Simulation summary

Task: estimate the SCAN0 result for MgGeO3 in P21/m (+3% uniaxial strain along [010]).
Answer: calculated Eg^dir 6.080 eV
Measurements on unstrained MgGeO3 (Pbca) find an optical gap of 5.68 eV (polycrystal, 295 K, diffuse reflectance).

Q: What does HISS give for Cd₈SeTe₇ in No. 25?
A: The calculated Eg^dir is 1.760 eV and the hole effective mass (harmonic mean over directions) is 0.244 m_e.

Q: What does r²SCAN-L give for SrPbO3 in I4/mcm (on the lattice of SrRuO3)?
A: The calculated Eg^dir is 1.025 eV.
In the lab, unstrained SrPbO3 (Pnma) shows a band gap of 1.76 eV (optical).

Task: estimate the LDA result for YWN3 in R3c.
Answer: calculated Eg^dir 1.620 eV

Q: What does r²SCAN give for Cs₂AuBi in No. 63 ((100) in-plane biaxial strain of -1.5%)?
A: The calculated Eg^dir is 1.237 eV.

Q: What does MN12-SX give for ScBiO₄ in No. 65 ((010) in-plane biaxial strain of +0.5%)?
A: The calculated Eg^dir is 2.071 eV and the median of the energy distribution of optical transitions is 8.382 eV.

Q: What does HSE06+D3(BJ) give for C₂HCl₅ in No. 62 (P = 1.5 GPa)?
A: The calculated Eg^dir is 5.946 eV and the hole effective mass (harmonic mean over directions) is 2.605 m_e.

Q: What does GW (G0W0 from r²SCAN) give for Al₂BAs₃ in No. 44?
A: The calculated Eg^dir is 1.830 eV.

Q: What does r²SCAN0 give for CsO₂Cl in No. 63 ((100) in-plane biaxial strain of +1.5%)?
A: The calculated Eg^dir is 5.474 eV.

Task: estimate the GAM result for RbTl2TaSe4 in I-42m.
Answer: calculated Eg^dir 2.245 eV

Task: estimate the GW (G0W0 from HSE06) result for Ag₃AuZn₂O₈ in No. 2 (in the unit cell of Ag₃AuCd₂O₈).
Answer: calculated Eg^dir 2.725 eV

Task: estimate the HSE06+D3 result for LaZnGeI in No. 166.
Answer: calculated Eg^dir 1.389 eV

Q: What does HSEsol give for SnO in Pmn21 (+1.8% shear strain between [001] and [010])?
A: The calculated Eg^dir is 2.699 eV.
In the lab, unstrained SnO (P4/nmm) shows a smallest direct gap of 2.5 eV.

Task: estimate the HSE06+D3 result for AtBr₂Cl in No. 36 (remark: doubtful: it relaxed to a cell whose proportions differ from the given one's by over 8%).
Answer: calculated Eg^dir 2.282 eV and hole effective mass (harmonic mean over directions) 1.956 m_e

Q: What does GW (G0W0 from r²SCAN) give for Be2Zn5S7 in R3m (+3% biaxial strain in the (0001) plane)?
A: The calculated Eg^dir is 3.896 eV.

Task: estimate the GGA-PBEsol result for PbBeSSe in No. 8.
Answer: calculated Eg^dir 1.381 eV

Q: What does HSE give for CdMg₇S₆Se₂ in No. 156?
A: The calculated Eg^dir is 3.403 eV.

Q: What does r²SCAN give for Bi2SbS2 in C2/m?
A: The calculated Eg^dir is 0.538 eV.

Q: What does GW (G0W0 from r²SCAN) give for CdGaPSe in No. 160?
A: The calculated Eg^dir is 1.635 eV.

Task: estimate the GW (G0W0 from PBEsol) result for Cs₂LiNF₆ in No. 225 (P = 9 GPa).
Answer: calculated Eg^dir 5.298 eV

Task: estimate the PBEsol0 result for Pb₃Nb₂O₈ in No. 166 (in the unit cell of Ba₃Nb₂O₈).
Answer: calculated Eg^dir 5.053 eV

Task: estimate the HSE result for As4SiS8 in F-43m (at 4.5 GPa).
Answer: calculated Eg^dir 2.398 eV and median of the energy distribution of optical transitions 4.464 eV

Q: What does HSE06+D3 give for SiH₄ in No. 217 ((111) in-plane biaxial strain of -0.8%)?
A: The calculated Eg^dir is 8.318 eV.

Task: estimate the SCAN result for Sr₂BiTaO₆ in No. 12 (in the unit cell of Ba₂BiTaO₆).
Answer: calculated Eg^dir 2.913 eV

Task: estimate the HSE result for MgHfF6 in P-31c.
Answer: calculated Eg^dir 10.13 eV and median of the energy distribution of optical transitions 15.97 eV

Task: estimate the PBE0 result for W₃MoO₁₂ in No. 107.
Answer: calculated Eg^dir 2.141 eV and median of the energy distribution of optical transitions 6.636 eV

Q: What does TPSS give for MoSiGe in No. 153 ((11-20) in-plane biaxial strain of +1.5%) (remark: doubtful: the gap is so narrow that the bands may be crossed or inverted)?
A: The calculated Eg^dir is 0.434 eV.

Q: What does B3LYP give for Sr2CuZn2Sb3 in P63/mmc (at 0.5 GPa) (remark: doubtful)?
A: The calculated Eg^dir is 0.194 eV.

Task: estimate the HSE result for CsAcSe₂ in No. 194.
Answer: calculated Eg^dir 3.499 eV, Hill-averaged shear modulus GH 16.63 GPa, isotropic Young's modulus in the Voigt–Reuss–Hill (VRH) scheme 42.16 GPa, c11 56.83 GPa, c12 20.46 GPa and c13 17.26 GPa

Task: estimate the HSE06+D3 result for SbSe2 in C2/m (+2% biaxial strain in the (001) plane).
Answer: calculated Eg^dir 1.529 eV, strain-induced change in total energy 3.040 meV per atom and average in-plane normal stress (+ tensile, − compressive) 0.791 GPa

Task: estimate the PBE0 result for ZnMg₂S₃ in No. 156.
Answer: calculated Eg^dir 4.410 eV

Q: What does SCAN give for SrCdYTaO₆ in No. 216?
A: The calculated Eg^dir is 2.821 eV.